As measured, K3As (P63/mmc) has a density of 2.14 g/cm³ and a = 5.794 Å (Na3As type). According to GGA-PBEsol, hexagonal potassium arsenide (K3As) (space group P63/mmc) has a density ρ of 2.183 g/cm^3, an average nearest-neighbour interatomic distance of 3.342 angstrom, a lattice constant a of 5.755 angstrom, a unit-cell parameter c of 10.19 angstrom and an average nearest-neighbor distance at the 11-coordinate As site of 3.562 angstrom.
According to GGA-PBEsol, tetragonal BaZn2GaSn (space group I4mm) has a density of states within about 0.2 eV of the Fermi energy of 0.325 states/eV per atom, a VRH shear modulus G of 28.75 GPa, a polycrystalline Young's modulus (Hill) of 73.05 GPa, a C11 of 94.78 GPa, a C12 of 25.74 GPa and a C13 of 38.25 GPa.
At the PET-OMat-S (machine-learned potential) level, monoclinic BaSrTiTe4 (space group P21/m) shows a maximum phonon frequency at Γ (simulation cell) of 308.0 cm-1.
At the HSE level, rhombohedral CdSb2PbO6 (space group R3) shows an E_f of -1.03 eV/atom.
At the SCAN level, CaMgSb (space group I4/mmm) shows an average volume per atom of 26.7 Å³ per atom.
At the r²SCAN level, SrAg6F8 (space group R-3) (remark: doubtful: it relaxed to a cell whose proportions differ from the given one's by over 8%) shows a directional harmonic mean hole mass ⟨1/m_h*⟩⁻¹ of 6.521 mₑ, a VRH shear modulus G of 6.60 GPa, a polycrystalline Young's modulus (Hill) of 19.12 GPa, a C11 of 71.55 GPa and a C12 of 57.87 GPa.
When unstrained In2S3 (R-3c) is measured, the volume is 21.83 Å³/atom (diffraction). At the MACE-MPA-0 (machine-learned potential) level, epsilon-indium(III) sulfide (-1% biaxial strain in the (11-20) plane) shows an average volume per atom of 22.4 Å³ per atom.
At the PET-MAD-S 1.6 (machine-learned potential) level, orthorhombic TiMo5AlAg (space group Pmm2) shows a compression modulus of 178 GPa.
According to AM05, Hf4CN3 (space group I4/mmm) has a density of states within about 0.2 eV of the Fermi energy of 0.258 states/eV per atom.
At the GGA-PBEsol level, IrAgCu3 (space group Cm) (remark: doubtful: it relaxed to a cell whose proportions differ from the given one's by over 8%; without LO-TO splitting) shows a top zone-centre optical mode of 249 cm-1.
At the rVV10 level, CaMgAsI (space group R-3m) (on the lattice of CaMgSbI) shows a lowest zone-center optical phonon frequency (negative if imaginary) of 33.08 cm-1.
At the SevenNet-0 (machine-learned potential) level, trigonal BaPdSbO6 (space group P312) shows a VRH shear modulus G of 28.50 GPa, a polycrystalline Young's modulus (Hill) of 76.23 GPa, a C11 of 136.1 GPa, a C12 of 78.67 GPa, a C13 of 49.35 GPa and a C33 of 97.04 GPa.